* 2H-InCuO2, -2.4% equibiaxial strain in (0001): LDA average volume per atom 13 Å^3/atom [measured: unstrained InCuO2 (R-3m): volume = 13.60 Å³/atom (diffraction)]